First-principles data

compound  symmetry  case  functional  remark  IP [eV]  experimental value
3C-silicon carbide  -  (110) surface plane, d_slab = 6.2 Å, hydrogen termination  PBEsol+D3  -  5.13  -
RbInBr₄  P2₁/c  (010) surface plane, 3.6 Å thin film  r2SCAN  -  6.60  -
SrMg₂N₂  P3̄m1  (112̄0) surface plane, 3.6 Å thin film  PBE  -  3.13  -
GaTaC₂  R3m  (112̄0) surface plane, 5.2 Å thin film  PBE  -  3.95  -
Al₂GeSiO₇  Cm  (010) surface plane, 7.8 Å thin film  PBEsol  -  7.41  -
GeSiO4  I41md  (110) surface, 6.5 Å film  PBE  -  8.41  -
hafnium oxide  P2₁2₁2  (010) surface plane, 5.1 Å thin film  optB88-vdW  -  5.03  -
Al3Se2S  -  sheet  PBE0@PBE  -  6.82  -
wurtzite cadmium sulfide  -  (101̄0) surface plane, 14.3 Å thin film  revPBE+D3(BJ)  -  5.78  CdS (P63mc): ionisation energy = 7.26 eV (photoemission)
CdGeCl₆  -  isolated sheet  HSEsol  -  8.70  -
Li₂Sr₂CTe  Pmn2₁  (100) surface plane, 4.1 Å thin film  PBEsol  -  2.24  -
SiGe  Imm2  (010) surface plane, d_slab = 6.5 Å, hydrogen termination  PBE  -  4.59  -
Janus PtSSe  -  isolated sheet, N = 2 layers  PBE+D3(BJ)  doubtful  5.69  -
wurtzite GaP  P63mc  (10-10) surface, 10.0 Å film  HSE06@PBE  -  5.66  GaP (F-43m): ionisation energy = 5.86 eV
lanthanum silver oxysulfide  P4/nmm  (100) surface plane, 8.1 Å thin film  HSE06@PBE  -  4.73  -
MgCdSSe  R3m  (11-20) surface, 4.2 Å film  HSE06  -  6.86  -